ordered PbHf₀.₅Ti₀.₅O₃ [R3m, #160] was studied in SCAN (remark: doubtful: it includes the strain energy of another functional's geometry), where its E_f equals -2.7 eV atom⁻¹.

Within PBEsol, SrCd₂S₃ [Cmmm, #65] is found to have an E_f of -0.8 eV atom⁻¹.

YGaInN3 [P3m1] (on the lattice of YScInN3) was studied in LDA, where its hole effective mass (harmonic mean over directions) equals 0.660 m0.

ordered Sn₀.₂₅Ge₀.₇₅Se [Pm, #6] (-1.5% uniaxial strain parallel to [010]) was studied in rev-vdW-DF2, where its volume per atom equals 24 Å³/atom.

cobalt(II) oxide (CoO) [P4₂/mmc, #131] (lattice parameters set to PdO values) was studied in PBEsol, where its mean NN distance equals 2.021 Å and its average nearest-neighbor distance at the 4-coordinate Co site equals 2.021 Å.

Cu2TeSe [P-6m2] was studied in MACE-MPA-0 (machine-learned potential), where its E_f equals -0.1 eV atom⁻¹.

NbWS₂Se₂ [P3m1, #156] ((0001) in-plane biaxial strain of +2%) was studied in PBE+D3(BJ), where its a-axis length equals 3.350 Å, its cell parameter along the c axis equals 12.26 Å, its crystallographic density D_x equals 6.951 g/cm^3, its mean NN distance equals 2.491 Å, its shortest Nb–neighbor distance in the first coordination shell equals 2.457 Å and its maximum first-shell bond length around niobium equals 2.595 Å.

A nanosheet of cadmium bromide (CdBr₂) (lattice parameters set to HgBr₂ values) was studied in LDA (remark: doubtful), where its hole effective mass (harmonic mean over directions) equals 1.179 m0.

Hf₄PtZn [C2/m, #12] was studied in TPSS (remark: doubtful: it includes the strain energy of another functional's geometry), where its E_f equals -0.5 eV atom⁻¹.

Ca₃In [Fm3̄m, #225] (under biaxial strain of +1.5% in the (111) plane, other dimensions fixed) was studied in CHGNet 0.3.0 (machine-learned potential), where its total energy per atom referenced to zero strain equals 2.504 meV/atom and its average in-plane stress (σ_xx + σ_yy)/2 (tensile > 0) equals 0.704 GPa.

TiCo₂Be [Fm3̄m, #225] ((110) in-plane biaxial strain of +1.5%) was studied in PBEsol, where its crystallographic density D_x equals 6.793 g/cm^3, its mean NN distance equals 2.380 Å, its shortest Co–neighbor distance in the first coordination shell equals 2.378 Å, its maximum first-shell bond length around cobalt equals 2.428 Å and its out-of-plane strain ε_⊥ for the (110) orientation equals -1.128 %.

SiGe [P-6m2] (at 1 GPa) was studied in PBE, where its a-axis length equals 3.935 Å, its cell parameter along the c axis equals 13.00 Å, its crystallographic density D_x equals 3.837 g/cm^3, its mean NN distance equals 2.412 Å, its shortest Si–neighbor distance in the first coordination shell equals 2.384 Å and its maximum first-shell bond length around silicon equals 2.431 Å.

Sn₂Mo₂N₅F₅ [Pm, #6] (+0.75% shear deformation between [001] and [010]) was studied in PET-MAD-S 1.6 (machine-learned potential) (remark: doubtful: the cells may differ in a second way, such as a distortion that only some of them made, so their differences needn't come from the stated change), where its total energy per atom referenced to zero strain equals -35.99 meV/atom and its shear stress equals 0.116 GPa.

Mg2MnFeO6 [P4/mmm] was studied in PBEsol, where its crystallographic density D_x equals 4.304 g/cm^3, its mean NN distance equals 1.981 Å, its a-axis length equals 5.184 Å, its cell parameter along the c axis equals 3.666 Å and its average nearest-neighbor distance at the 12-coordinate Mg site equals 2.592 Å.

Al₃Ga₃WO₁₂ [R3, #146] was studied in LDA, where its calculated bandgap equals 3.0 eV.

Within PBE, ordered ZnS₀.₅Se₀.₅ [P3m1, #156] ((0001) in-plane biaxial strain of +2%) is found to have an a-axis length of 4.024 Å, a cell parameter along the c axis of 19.16 Å, a crystallographic density D_x of 4.483 g/cm^3, a mean NN distance of 2.408 Å, a shortest Zn–neighbor distance in the first coordination shell of 2.356 Å and a maximum first-shell bond length around zinc of 2.486 Å.

Within PBE, DyNiGe₂ [Immm, #71] is found to have an E_f of -0.7 eV atom⁻¹.

In the lab, unstrained VO2 (P42/mnm) shows a volume of 9.77 Å³/atom (diffraction). Within PBEsol, rutile vanadium dioxide [P4₂/mnm, #136] ((001) in-plane biaxial strain of +1%) (remark: doubtful) is found to have a volume per atom of 10 Å³/atom.

Hf2S3Se [P3m1] (+1.12% shear strain between [0001] and [11-20]) was studied in LDA (remark: doubtful), where its m_e* equals 0.54 m0.

Within r2SCAN, Ti₃NiSi₄ [Pm, #6] is found to have an electronic density of states near the Fermi level (within about 0.2 eV) of 0.440 states/eV per atom.

Within SevenNet-l3i5 (machine-learned potential), Fe₂PtCo [Pmmm, #47] is found to have a lowest optical phonon frequency at Γ (imaginary shown as negative) of 106.7 cm^-1.

Within SevenNet-0 (machine-learned potential), In₆GaSb₇ [R3m, #160] is found to have a lowest optical phonon frequency at Γ (imaginary shown as negative) of 17.70 cm^-1.

As measured, S (Fddd) has a bulk modulus of 7.61 GPa (298 K). S [P3221] was studied in r2SCAN (remark: doubtful: it relaxed to a cell whose proportions differ from the given one's by over 8%), where its incompressibility equals 12 GPa.

Within PET-OMat-S (machine-learned potential), ordered Hf₀.₂₅Zr₀.₇₅O₂ [Pmm2, #25] ((100) in-plane biaxial strain of +2.4%) is found to have a volume per atom of 12 Å³/atom.